According to PET-OMat-S (machine-learned potential), the (010) surface of CdHg2Zn2Te5 in Imm2 (8.9 Å film) has a surface energy of 0.15 J/m2.
At the EAM (force field) level, L12-ordered CuPt3 shows a shear modulus (Hill average) of 75.36 GPa, a Young's modulus (Hill average) of 206.4 GPa, an energy of mixing from Cu and Pt in the Fm-3m structure of -185.8 meV/atom, a Poisson's ratio (Hill average) of 0.369, a longitudinal speed of sound in a polycrystal of 4.332 km/s and a transverse speed of sound in a polycrystal of 1.973 km/s.
At the GGA-PBEsol level, the (001) facet of Ni3Sn4 in #12 (5.0 Å slab) shows a surface energy of 1.02 J/m2.
According to GGA-PBEsol, the (11-20) surface of CdHgTe2 in P3m1 (11.5 Å film) has an electron affinity of 4.16 eV.
At the HSE06@PBE level, the (001) facet of NaBiF6 in #225 (8.6 Å slab) shows an ionization energy of 11.92 eV.
According to revTPSS, hexagonal Ta5Si3 in P63/mcm has a density of states within about 0.4 eV of the Fermi level of 0.610 states/eV per atom.
At the GGA-PBE level, a (110) film of CdSe (with a thickness of about 13 Å) shows an electron affinity of 4.59 eV.
According to GGA-PBE, TiNbCN in #123 has a lowest optical phonon at the zone centre (negative if imaginary) of 227.1 cm⁻¹.
At the PET-OMat-S (machine-learned potential) level, SrNdCrO4 in #107 shows a volume of 13.5 Å³/atom.
According to rev-vdW-DF2, a sheet of Sn2SSe in Amm2 (1 layer) (remark: doubtful) has a hole mass (harmonic mean over directions) of 0.143 m_e.
According to PBEsol+D3, In4AlP4Sb in I-4 has a volume of 25.7 Å³/atom.
At the rSCAN level, the neutral point defect Ti_Hf in Hf2Ti2CN3 in #166 (32-site supercell, all Δμ = 0 relative to the elemental phases) (remark: doubtful: it includes the strain energy of another functional's geometry) shows a defect formation energy of -0.02 eV.
At the DFT-LDA level, the (10-10) facet of Sc2Pb in #194 (4.4 Å slab) shows a work function of 3.98 eV.
At the PBEsol+D3(BJ)-ATM+SOC level, a sheet of rhombohedral WS2 (layer number N = 1) shows a calculated band gap of 1.65 eV. In the lab, WS2 (R3m) shows an optical gap of 1.95 eV (film, 1 layer, 295 K, micro-photoluminescence peak).
According to GGA-PBEsol, the (11-20) surface of RhPt in R-3m (5.4 Å film) has a mean distance to the nearest neighbour of 2.601 Å, a distance between the film's outermost nuclei of 3.946 Å and a shortest distance between two atoms of 2.588 Å.
According to PET-OMat-S (machine-learned potential), the neutral point defect Ni_Co (site 1 of 2) in Co3NiSi8 in #65 (24-site supercell, all Δμ = 0 relative to the elemental phases) has a defect formation energy of 0.15 eV.
At the GGA-PBEsol level, the (11-20) facet of ordered In0.4Ga0.6P in #160 (4.0 Å slab) shows an electron affinity of 3.78 eV.
At the GGA-PBE level, the (010) facet of TaW in #74 (6.8 Å slab) shows a work function of 4.74 eV.
According to MACE-MPA-0 (machine-learned potential), the point defect Nb_Ta in TaMoSe4 in #187 (substituted fraction x = 1/4) (remark: doubtful: it includes the strain energy of another functional's geometry) has a substitution energy of -0.17 eV.
At the GGA-PBE level, the (110) facet of bcc Mo (13.4 Å slab) shows a calculated band gap of 0.00 eV. As measured, bulk Mo (Im-3m) has a band gap of 0 eV (a metal, no gap).
According to PBE+D4, a neutral In vacancy (next to 3 P and 1 Sb) in In3P2Sb in P3m1 (under +2% of biaxial strain in the (0001) plane ({111} on the underlying cubic axes), 24-atom cell, from the pure elements) (remark: doubtful: it includes the strain energy of another functional's geometry) has a defect formation energy of 2.13 eV.
According to r²SCAN+D3(BJ)-ATM, the neutral point defect S_Hf (site 1 of 4) in Hf4TiS2Se8 in #156 (supercell of 45 atoms) (remark: doubtful) has a density of states within about 0.4 eV of the Fermi level of 0.069 states/eV per atom.
At the RPBE level, the (10-10) facet of 4H-SiC (H-terminated 10.7 Å slab) shows an electron affinity of 2.36 eV.
At the MACE-MPA-0 (machine-learned potential) level, ScAlInN3 in Cc shows a volume of 13.5 Å³/atom.